First-principles data

| Compound | Space group | System | measured | Theory | Remark | Result |
|---|---|---|---|---|---|---|
| MnSbSe2I | C2/m, #12 | ferromagnetic (001) planes stacked antiferromagnetically | - | DFT-HSE06 | - | calculated band gap E_g 1.6 eV |
| SnHg3Hf4O12 | Im-3, #204 | - | - | MACE-MPA-0 (machine-learned potential) | - | min. optical phonon freq. at Γ (imag. as negative) -99.90 cm^-1 |
| alpha-quartz silica | - | - | volume 12.54 Å³/atom (diffraction) | non-SCC DFTB (tight binding) | - | atomic volume 12 Å^3/atom |
| ordered PbHf0.5Ti0.5O3 | Amm2, #38 | - | - | DFT-PBE | - | calculated direct gap E_g,dir 2.326 eV |
| ordered Ge1.5Si1.5N4 | Cc, #9 | (001)-plane biaxial strain: +2.4% | - | DFT-PBE | - | m_e* 0.35 m_0 |
| KCdSb | P4/nmm, #129 | (001)-plane biaxial strain: +2% | - | WC | doubtful | strain-induced change in total energy 4.209 meV per atom |
| LiHgP | F-43m | +3% biaxial strain in the (111) plane, other dimensions held | - | r2SCAN+D3(BJ) | - | strain-induced change in total energy 14.44 meV per atom; mean biaxial stress (tension positive) 3.879 GPa |
| CsNiCl3-type cesium cadmium bromide | - | sheared by +3.6% between the [11-20] and [1-100] axes | unstrained CsCdBr3 (P63/mmc): optical gap 4.1 eV (experimental value quoted from earlier work) | HSE06@PBE | - | calculated direct gap E_g,dir 3.955 eV |
| ordered Al0.5Ga0.5As | Ima2, #46 | - | - | DFT-PBEsol | - | atomic volume 23 Å^3/atom |
| ordered Sn0.25Si0.25Ge0.5 | P3m1, #156 | (0001)-plane biaxial strain: +2% | - | DFT-PBE | - | min. optical phonon freq. at Γ (imag. as negative) 51.26 cm^-1 |
| Ag2PbGeTe4 | Ama2, #40 | - | - | DFT-r2SCAN | - | m_e* 0.73 m_0 |
| η-AuSn4 | Ccce, #68 | - | AuSn4 (Aea2): volume 24.84 Å³/atom (diffraction) | PET-OMAD-S (machine-learned potential) | - | atomic volume 25 Å^3/atom |